| Compound | Space group | Case | Method | Remark | Result | expt. |
|---|---|---|---|---|---|---|
| CaPd₂P₂ | No. 139 | - | PBE | - | DOS within ~0.2 eV of EF 0.359 states/eV per atom | - |
| RuWO5 | I4mm | +2.25% shear strain between [100] and [001] | PBEsol | - | DOS within ~0.2 eV of EF 0.588 states/eV per atom; electron spin polarization in an energy window around EF -8.99 %; largest local magnetic moment (spin contribution) 0.406 μ_B; strain energy Es 0.307 meV/atom; shear component of the stress tensor 0.284 GPa | - |
| NbMoTiVSi₄ | No. 25 | (010)-plane biaxial strain: -2.4% | LDA | - | DOS within ~0.2 eV of EF 0.520 states/eV per atom; strain energy Es 12.59 meV/atom; average in-plane stress (σxx + σyy)/2 (tensile > 0) -6.334 GPa | - |
| Ta₂MoC₃ | No. 139 | uniaxial [100] strain of -2% | PBE | - | DOS within ~0.2 eV of EF 0.378 states/eV per atom; strain energy Es 6.722 meV/atom; stress along the uniaxial loading direction (positive for tension) -9.928 GPa | - |
| Nb₄CN₂ | No. 139 | - | PBE | - | DOS within ~0.2 eV of EF 0.468 states/eV per atom | - |
| ordered Ti₀.₅Zr₀.₅C | No. 123 | using the HfZrC₂ cell parameters | PBE | - | DOS within ~0.2 eV of EF 0.162 states/eV per atom; ⟨vF⟩ 4.777 10⁵ m/s | - |
| collapsed tetragonal CaFe2As2 | I4/mmm | -2.4% biaxial strain in the (110) plane | TPSS | - | DOS within ~0.2 eV of EF 0.491 states/eV per atom; strain energy Es 12.47 meV/atom; average in-plane stress (σxx + σyy)/2 (tensile > 0) -5.363 GPa | - |
| Ag₂CuIn | No. 156 | at 5 GPa | PBE+SOC | - | DOS within ~0.2 eV of EF 0.268 states/eV per atom | - |
| HfTa₃Si₄ | No. 6 | - | LAK | - | DOS within ~0.2 eV of EF 0.422 states/eV per atom | - |
| Ta₂NbN₃ | No. 189 | applied [11̄00]–[112̄0] shear of +4.5% | r2SCAN | - | DOS within ~0.2 eV of EF 0.111 states/eV per atom | - |
| ordered Sn₀.₂Ge₀.₈ | No. 119 | applied [100]–[001] shear of +0.75% | PBE | - | DOS within ~0.2 eV of EF 0.066 states/eV per atom; strain energy Es 0.176 meV/atom; shear component of the stress tensor 0.302 GPa | - |
| Pb2CGe | P3m1 | - | PBEsol | doubtful | DOS within ~0.2 eV of EF 0.345 states/eV per atom; ⟨vF⟩ 4.345 10⁵ m/s | - |
| Si4GeC3 | P-43m | +1% uniaxial strain along [111] | optB86b-vdW | doubtful | DOS within ~0.2 eV of EF 0.110 states/eV per atom | - |
| AgC₆ | No. 191 | - | GFN1-xTB (tight binding) | - | DOS within ~0.2 eV of EF 0.365 states/eV per atom | - |
| ordered Hf₀.₄Zr₀.₆N | No. 12 | +2.4% (010) biaxial strain, out-of-plane dimension fixed | PBEsol | - | DOS within ~0.2 eV of EF 0.336 states/eV per atom; strain energy Es 25.04 meV/atom; average in-plane stress (σxx + σyy)/2 (tensile > 0) 13.85 GPa | - |
| titanium monosulfide | No. 186 | - | PBE | doubtful | DOS within ~0.2 eV of EF 0.571 states/eV per atom | - |
| Zr3CN2 | P-3m1 | +2.25% uniaxial strain along [1-100] | PBEsol | - | DOS within ~0.2 eV of EF 0.296 states/eV per atom; strain energy Es 7.265 meV/atom; stress along the uniaxial loading direction (positive for tension) 8.698 GPa | - |
| AuAgIn₆ | No. 166 | - | PBE | - | DOS within ~0.2 eV of EF 0.430 states/eV per atom | - |
| rocksalt zirconium nitride | - | - | PW91 | - | DOS within ~0.2 eV of EF 0.339 states/eV per atom; ⟨vF⟩ 10.06 10⁵ m/s; Hill-averaged shear modulus GH 151.4 GPa; isotropic Young's modulus in the Voigt–Reuss–Hill (VRH) scheme 378.3 GPa; elastic stiffness constant C11 534.9 GPa; elastic stiffness constant C12 110.0 GPa | shear modulus 160 GPa, Young's modulus 500 GPa (cubic), C11 471 GPa (295 K, neutron scattering), C12 88 GPa (295 K, neutron scattering) |
| Hf₃NbN₄ | No. 65 | - | r2SCAN | - | DOS within ~0.2 eV of EF 0.346 states/eV per atom | - |
| Pt₃NiGe₂Si₂ | No. 6 | (001)-plane biaxial strain: -2.4% | PBE | - | DOS within ~0.2 eV of EF 0.319 states/eV per atom; strain energy Es 13.11 meV/atom; average in-plane stress (σxx + σyy)/2 (tensile > 0) -5.712 GPa | - |
| YRu₃SnSi | No. 187 | - | PBE | - | DOS within ~0.2 eV of EF 0.925 states/eV per atom; electron spin polarization in an energy window around EF -12.57 %; largest local magnetic moment (spin contribution) 0.202 μ_B | - |
| LaNdH₆ | No. 166 | uniaxial [112̄0] strain of -3% | PBE | doubtful | DOS within ~0.2 eV of EF 0.164 states/eV per atom; electron spin polarization in an energy window around EF 85.55 % | - |
| Rb2Sn2O5 | P4/mmm | -1.2% uniaxial strain along [100] | PBEsol | - | DOS within ~0.2 eV of EF 0.120 states/eV per atom; strain energy Es -0.018 meV/atom; stress along the uniaxial loading direction (positive for tension) 0.005 GPa | - |
| PdNi₃Si₄ | No. 6 | - | MS2 | - | DOS within ~0.2 eV of EF 0.297 states/eV per atom | - |
| TiHfCN | No. 166 | uniaxial [112̄0] strain of -1% | PBE | - | DOS within ~0.2 eV of EF 0.308 states/eV per atom | - |
| In₂AlN₂Sb | No. 156 | - | r²SCAN+D3(BJ) | - | DOS within ~0.2 eV of EF 0.189 states/eV per atom | - |
| CaPb₂Sb₂ | No. 139 | at 4 GPa | PBE+D3 | - | DOS within ~0.2 eV of EF 0.424 states/eV per atom | - |
| barium monosilicide | No. 63 | (001)-plane biaxial strain: -1.5% | PBE | doubtful | DOS within ~0.2 eV of EF 0.266 states/eV per atom; ⟨vF⟩ 2.785 10⁵ m/s | - |
| InLiO | No. 123 | (110)-plane biaxial strain: +1.6% | r2SCAN | - | DOS within ~0.2 eV of EF 0.122 states/eV per atom | - |
| TiBiSc₂O₆ | No. 155 | at 2 GPa | AM05+U | doubtful | DOS within ~0.2 eV of EF 0.231 states/eV per atom; electron spin polarization in an energy window around EF 31.35 % | - |
| LaRhGa₃ | No. 107 | - | PBEsol | - | DOS within ~0.2 eV of EF 0.608 states/eV per atom | - |